Simulation summary

According to r²SCAN, Ti2NbCN2 (P63mc) has a modulus of rigidity of 186 GPa and a Young's modulus of 461 GPa. At the HSE06+D3 level, rubidium hyperoxide (RbO2) (Immm) (remark: the magnetic order is undecided) shows a largest site-resolved magnetic moment of 0.30 Bohr magnetons, a magnetization of 0.00 T and an energy change from FM to the most stable non-FM ordering of -0.6 meV per magnetic atom. At the r²SCAN level, a (110)-oriented surface of BeAu2SiTe4 (I-4) shows a specific surface energy of 0.30 J/m^2. According to r²SCAN, HgGaAlGeAs4 (P222) has a volumetric mass density of 5.77 g/cm3, an E_hull (compound itself excluded from the hull) of 78 meV per atom and an atomization energy per atom of 3.00 eV/atom. At the r2SCAN+rVV10 level, Rb2Li2Mg3H2F8 (I4/mmm) shows a computed band-gap energy of 6.76 eV. According to r2SCAN+U, Ba3SrNiO5 (P4/nmm) (remark: without LO-TO splitting) has a highest Γ-point phonon frequency of 578 1/cm. At the r2SCAN, an upper bound level, RbBiF4 (Pnma) shows a polar well depth of 0.0 meV per atom and a polarisation switching energy barrier E_b of 0.0 meV per atom. At the r2SCAN+rVV10 with the gap of HSE06, with independent particles level, the gallium rhenium selenide GaRe2Se5 (P-1) (gap: HSE06, wavelength: 1550, height: 310) shows a max. principal RI (λ = 1550 nm) of 3.51. According to r2SCAN+U, the yttrium aluminum chromium oxide Y3Al3Cr2O12 (Ia-3d) has a modulus of rigidity of 100 GPa and a Young's modulus of 253 GPa. At the r2SCAN+rVV10 level, the magnesium tin antimonide MgSn2Sb2 (Cmc2_1) shows a mean atomic volume of 28.5 Å3/atom. According to Boltzmann equation in PET-MAD, on a structure that the potential relaxed and DFT didn't, the titanium tungsten oxide TiW3O8 (P6_3mc) (temperature: 300, grain: 50) has a mean phonon thermal conductivity κ_ph at 300 K and 50 nm grain size from the Boltzmann transport equation with a machine-learned interatomic potential of 4.55 W/(m·K). At the r2SCAN+rVV10, harmonic level, the indium tantalum molybdenum selenide In2Ta4MoSe10 (P-3m1) shows a min ω_opt(Γ) (r2SCAN, < 0 if imaginary) of -18 1/cm, a r2SCAN frequency of the highest-lying Γ phonon before the LO-TO correction of 280 1/cm, a DFT (r2SCAN) frequency of the lowest-lying period-doubling lattice mode (imaginary taken as negative) of -287 1/cm, a most negative phonon frequency with r2SCAN+rVV10 (imaginary shown as negative, 0 if no mode is imaginary) of -287 1/cm and a maximum phonon frequency (r2SCAN) of 280 1/cm. According to r²SCAN, a (211)-oriented surface of cubic perovskite barium metasilicate (remark: perhaps lowered by a distortion) has a specific surface energy of 0.48 J/m^2. At the r²SCAN level, MoTc2C2 (P63/mmc) shows a mean atomic volume of 10.9 Å3/atom. At the r2SCAN+U level, the iron chromium oxide Fe2Cr3O12 (P2_1/c) shows a volumetric mass density of 3.13 g/cm3 and an E_hull (compound itself excluded from the hull) of -27 meV per atom. According to TASK, BeGeN2 (I-42d) has a computed band-gap energy of 4.41 eV. In experiments on BeGeN2 (Pmc21), the band gap is 4.9 eV (powder, diffuse reflectance). According to r²SCAN, the Ba-Mg-Bi compound BaMg2Bi2 (P-3m1) has a volumetric mass density of 5.85 g/cm3, an E_hull (compound itself excluded from the hull) of -101 meV per atom and an atomization energy per atom of 2.80 eV/atom. In experiments on it, the density is 5.95 g/cm³ (Al2CaSi2 type, X-ray density). At the r²SCAN level, a (110)-oriented surface of Ba2Te7O16 (C2) (remark: perhaps lowered by a distortion) shows a specific surface energy of 0.40 J/m^2. According to r²SCAN, Cu2ZnSiSe2S2 (C2) has a formation energy per atom of -0.58 eV/atom. According to r²SCAN, a (110)-oriented surface of pyrochlore indium digermanate has a specific surface energy of 1.31 J/m^2. According to r²SCAN, the zinc iron sulfide ZnFeS2 (P-4m2) has a volumetric mass density of 3.97 g/cm3, an E_hull (compound itself excluded from the hull) of 37 meV per atom and an atomization energy per atom of 3.73 eV/atom. According to r²SCAN, the palladium tin oxide Pd3SnO8 (P2/m) (temperature: 300) has a max. principal κ_L (300 K, BTE, r2SCAN) of 92.14 W/(m·K), a r2SCAN-BTE orientationally averaged lattice thermal conductivity at 300 K in the isotopically pure limit of 44.91 W/(m·K), a fractional four-phonon contribution to the inverse lifetime of heat-carrying phonons at 300 K from Boltzmann transport theory at the r2SCAN level of 4.3 %, a r2SCAN BTE mean free path Λ_50 at 50% thermal conductivity accumulation at 300 K of 86.6 nm, a lattice thermal conductivity along the a axis at 300 K from the Boltzmann transport equation with r2SCAN of 6.18 W/(m·K) and a component of the lattice thermal conductivity tensor along b at 300 K (DFT-r2SCAN, BTE) of 92.14 W/(m·K). According to PET-MAD, by classical dynamics at 300 K, Ba4La4AlTi7O21N3 (P1) (temperature: 1600) has a linear thermal expansion coefficient at 300 K from molecular dynamics with a universal interatomic potential of 11.6 ppm/K. According to r2SCAN+U, CuZnAsO4 (R3) has a modulus of rigidity of 17 GPa and a Young's modulus of 48 GPa. At the r²SCAN level, the copper aluminum germanide Cu9Al3Ge (P-43m) shows a resistivity–MFP product of 24.3 10⁻¹⁶ Ω m², a minimum ρλ over the transport axes of 24.3 10⁻¹⁶ Ω m², a highest ρλ among the transport axes of 24.3 10⁻¹⁶ Ω m² and a spin polarization P of the electric current (P < 0 for minority spin) of 0.00 %. At the r²SCAN level, ordered Cu2SiSe0.5S2.5 (Cm) shows a mean atomic volume of 18.0 Å3/atom. According to r2SCAN+rVV10, Ga3OCl4 (P-1) has a formation energy per atom of -1.33 eV/atom. At the r2SCAN+U level, the magnesium iron niobium oxide Mg2FeNb2O8 (C2/c) shows a K_0 of 143 GPa. At the r²SCAN level, a (01-11)-oriented surface of tungsten rhenium boride W2Re6B (P-3m1) shows a specific surface energy of 2.41 J/m^2. At the r2SCANh level, the rubidium lithium tantalum oxide Rb2LiTaO4 (Cmc2_1) shows a computed band-gap energy of 5.29 eV. At the HSE level, CuGe2O5 (Pnma) shows a magnetization M of 0.00 Bohr magnetons per atom. At the r2SCAN+rVV10 level, Cu2ZnGeTe3S (Cm) shows a magnetization M of 0.00 Bohr magnetons per atom.